Formula; Symmetry; Case; Theory; Remark; Result; experiment
K2TiO2S; No. 63; -; r²SCAN+rVV10; -; "density 2.83 g/cm³; cohesive energy 4.99 eV/atom"; -
CuHfVO5; No. 14; -; r2SCAN; -; "density 7.25 g/cm³; energy above competing phases 69 meV/atom; cohesive energy 6.20 eV/atom"; -
Mn2TiO6; No. 136; -; r2SCAN; -; energy of formation -2.4 eV per atom; -
GaGeBi2; No. 164; -; r²SCAN+rVV10; -; volume 30 Å³ per atom; -
Sr2Mo2O5; No. 12; -; r2SCAN; -; volume 14 Å³ per atom; -
YAu3P2; No. 12; -; r2SCAN; -; volume 21 Å³ per atom; -
Be2GeON2; No. 36; -; r2SCAN; -; "density 4.31 g/cm³; energy above competing phases 58 meV/atom; cohesive energy 5.43 eV/atom"; -
CrF; No. 62; -; r²SCAN+U; -; "largest atomic moment 3.22 μB; magnetisation 0.00 T; lead of parallel spins over the best other order -390 meV per magnetic atom"; -
ScZrTa3C5 (001); No. 107; -; r2SCAN; -; surface energy 1.5 J/m²; -
Cu5FeSc4Ga2O13; No. 187; -; r²SCAN+U; -; "magnetisation with spins free to turn 0.00 T; net moment per magnetic atom with spins free to turn 0.00 μB"; -
NdNiSb (310); No. 216; no spin; r2SCAN; -; surface energy 1.2 J/m²; -
CaMnTiN3; No. 44; -; r2SCAN; -; "density 4.42 g/cm³; energy above competing phases 10 meV/atom; cohesive energy 5.34 eV/atom"; -
Li2IrPtCdAl3; No. 25; -; r²SCAN+rVV10; -; computed band gap 0.0 eV; -
NaInGe; No. 129; -; the relaxation of a second structure type (r²SCAN); -; "computed change of the functional's gap to the half-Heusler form 0.00 eV; change of volume to the half-Heusler form -4.7 %"; -
Ta6Co6Al; No. 166; -; r2SCAN; the magnetic order is undecided; "largest atomic moment 0.77 μB; magnetisation 0.00 T; size of the spin polarisation at Fermi level 0.00 %; lead of parallel spins over the best other order -2 meV per magnetic atom"; -
marcasite-type OsP2; No. 58; -; HSE06; -; "computed least direct gap 1.86 eV; computed band gap with spin-orbit coupling 1.36 eV"; optical gap = 1.2 eV (at 300 K, by optical reflectance, on a polycrystal)